Calculations on MgScGaO4 (R3m, no. 160) with HSE yield a calculated least direct gap of 5.03 eV.
With HSE, we obtain for HfTaO3N (P21, no. 4) a calculated least direct gap of 4.17 eV, a density of 10.83 g/cm³ and an energy above competing phases of 90 meV/atom. Experimentally, Ta0.5Hf0.5N0.5O1.5 (alloy, P21/c) has a smallest direct gap of 2.66 eV (diffuse reflectance).
Calculations on CaLa3CI3 (P-31m, no. 162) with r2SCAN+rVV10 yield a volume of 31 Å³ per atom.
With r²SCAN, we obtain for Rb4F7 (I23, no. 197) an energy of formation of -2.1 eV per atom.
With r²SCAN, we obtain for Ba2BiCoO6 (C2/m) a volume of 15 Å³ per atom.
Calculations on anti-PbCl2-type rubidium telluride with r2SCAN+rVV10 yield a density of 3.68 g/cm³, an energy above competing phases of -153 meV/atom and a cohesive energy of 2.59 eV/atom. As measured, Rb2Te (phase not stated) has a density of 3.62 g/cm³ (pycnometric).
With r²SCAN, we obtain for UVB4 (Cmmm, no. 65) a volume of 10 Å³ per atom.
Calculations on Pa4Ta4N11 (Pm, no. 6) with r²SCAN yield a volume of 13 Å³ per atom.
Calculations on KLiMn2O4 (Immm) with r2SCAN+U+rVV10 yield a largest atomic moment of 3.26 μB, a magnetisation of 0.00 T and a lead of parallel spins over the best other order of -76 meV per magnetic atom.
Calculations on Ca6OsGa2 (Immm, no. 71) with r²SCAN yield a largest atomic moment of 0.14 μB, a magnetisation of 0.05 T, a size of the spin polarisation at Fermi level of 23 % and a lead of parallel spins over the best other order of 60.1 meV per magnetic atom.
With GGA-PBEsol, we obtain for BaCuAs (P63/mmc, no. 194) a resistivity at 300 K of 64 μΩ cm.
With r²SCAN, we obtain for ZrTi2N (Imma, no. 74) a density of 5.50 g/cm³, an energy above competing phases of 18 meV/atom, a cohesive energy of 6.04 eV/atom and a states at Fermi level of 0.61 per eV per atom.
Calculations on ScAuSi (P-6m2, no. 187) with r2SCAN+rVV10 yield a density of 8.54 g/cm³, an energy above competing phases of -59 meV/atom, a cohesive energy of 5.09 eV/atom and a states at Fermi level of 0.12 per eV per atom.
Calculations on Ag5Fe3Al2S10 (C222) with r²SCAN yield an energy of formation of -0.6 eV per atom.
Calculations on CaIrSiO5 (C2/c, no. 15) with r²SCAN yield an energy of formation of -2.3 eV per atom.
Calculations on KNiF4 (P21/c, no. 14) with r2SCAN+rVV10 yield an energy of formation of -2.4 eV per atom.
Calculations on Cs2NaInF6 (Fm-3m, no. 225) with r2SCAN+rVV10 yield a net moment of 0.0 μB per atom.
With r²SCAN, we obtain for Cr2GeAsO8 (Imm2, no. 44) a density of 5.57 g/cm³ and a cohesive energy of 4.93 eV/atom.
With HSE, we obtain for lithium peroxide (P-62m, no. 189) a calculated band gap of 4.2 eV. Experiment gives Li2O2 (P63/mmc) an optical gap of 3.0 eV (powder, 295 K, UV/Vis diffuse reflectance).
Calculations on Zr6Rh2Pt (I422, no. 97) with r²SCAN yield a net moment of 0.0 μB per atom.
With r²SCAN, we obtain for ZrTi2Ru (P4/nmm) an energy of formation of -0.4 eV per atom.
With r²SCAN, we obtain for FeCoSi (Immm, no. 71) a density of 7.41 g/cm³, an energy above competing phases of 37 meV/atom, a cohesive energy of 5.04 eV/atom and a states at Fermi level of 0.24 per eV per atom.
Calculations on K2TlCl3 (Cmcm, no. 63) with HSE yield a calculated band gap of 3.5 eV.
With r²SCAN, we obtain for Sr2SnGeO6 (R-3) a net moment of 0.0 μB per atom.
Calculations on beryllium phosphide (Ia-3, no. 206) with diffusion Monte Carlo on cohesion (with LDA's fixed nodes, against r2SCAN+rVV10) yield a correction by diffusion Monte Carlo to the cohesive energy of -0.42 eV per atom.
With r²SCAN, we obtain for Ba2GaSi3 (Pmm2, no. 25) a density of 4.59 g/cm³, an energy above competing phases of 22 meV/atom, a cohesive energy of 3.97 eV/atom and a states at Fermi level of 0.42 per eV per atom.
Calculations on SrThF6 (I41/a) with r2SCAN+rVV10 yield a calculated band gap of 6.2 eV.
With r²SCAN, we obtain for CsTiTaO5 (C2/m) a density of 5.84 g/cm³ and a cohesive energy of 6.49 eV/atom.
Calculations on Mn6CuBi6 (P-62m, no. 189) with r²SCAN yield an energy of formation of 0.0 eV per atom.
With GGA-PBE, we obtain for VMnB (Cmcm, no. 63) a shear modulus of 157 GPa and a Young's modulus of 390 GPa.
Calculations on CuAlGe2P4 (I-4, no. 82) with r2SCAN+rVV10 yield a density of 3.87 g/cm³, an energy above competing phases of -5 meV/atom and a cohesive energy of 4.06 eV/atom.
With r²SCAN, we obtain for Y2ScAlO6 (P21/c, no. 14) a volume of 11 Å³ per atom.